First-principles data

rhombohedral Ba<sub>3</sub>Gd<sub>4</sub>O<sub>9</sub> in R32 by r2SCAN → volume 17.7 Å³ per atom
cubic Ta<sub>2</sub>Mn<sub>13</sub>Co<sub>8</sub>B<sub>6</sub> in Fm-3m by r2SCAN → volume 10.8 Å³ per atom
rhombohedral Cu<sub>3</sub>ZnMnS<sub>5</sub> in R3m by r2SCAN → volume 18.4 Å³ per atom
NbRu3RhGa3 in R-3m by PBEsol → volume 13.9 Å³ per atom
hexagonal BaZnSiO<sub>4</sub> in P6<sub>3</sub> by r²SCAN+rVV10 → volume 14.7 Å³ per atom
scheelite-type RbOsO4 by r2SCAN → volume 18.9 Å³ per atom
tetragonal CaB<sub>2</sub>C<sub>2</sub> in I4/mcm by r2SCAN → volume 10.6 Å³ per atom
Pt2HgIn3 in Pn-3m by r²SCAN+rVV10 → volume 21.6 Å³ per atom
InAlO2 in Pna21 by r2SCAN → volume 14.4 Å³ per atom
cubic B<sub>2</sub>O<sub>3</sub> in I2<sub>1</sub>3 by r2SCAN → volume 43.7 Å³ per atom [expt.: B2O3 (P3121): volume = 9.05 Å³/atom (diffraction)]
monoclinic TiNbO<sub>4</sub> in C2/m by r²SCAN+U → volume 11.1 Å³ per atom
orthorhombic InGa<sub>4</sub>S<sub>5</sub> in Pnnm by r²SCAN+rVV10 → volume 22.4 Å³ per atom
tetragonal Ga<sub>4</sub>GeTe<sub>4</sub> in I-4 by r²SCANh → volume 29.2 Å³ per atom
orthorhombic BaZn<sub>3</sub>O<sub>4</sub> in Cmc2<sub>1</sub> by r2SCAN → volume 13.5 Å³ per atom
orthorhombic KGeB<sub>3</sub> in Cmcm by r2SCAN → volume 14.0 Å³ per atom
TmAgPo2 in P-3m1 by r²SCAN+rVV10 → volume 29.8 Å³ per atom
hexagonal CsBaSb in P-62m by r2SCAN → volume 47.8 Å³ per atom
orthorhombic LiNbTcN<sub>3</sub> in Pnma, NSP calculation by r2SCAN → volume 9.8 Å³ per atom
cubic Mg<sub>4</sub>B<sub>6</sub>O<sub>12</sub>S in I-43m by r2SCAN → volume 9.8 Å³ per atom
FeAl2N3 in I-4m2 by r2SCAN → volume 10.7 Å³ per atom
trigonal Sr<sub>2</sub>C<sub>12</sub>HF in P3m1 by r2SCAN → volume 11.4 Å³ per atom
CaMgN in C2/m by r2SCAN → volume 19.4 Å³ per atom
orthorhombic NOF<sub>3</sub> in Pnma by HSE06+D3 → volume 16.0 Å³ per atom
trigonal Ga<sub>8</sub>Ge<sub>2</sub>As<sub>8</sub>H<sub>9</sub>Cl<sub>8</sub>F in P3m1 by r²SCAN+rVV10 → volume 21.0 Å³ per atom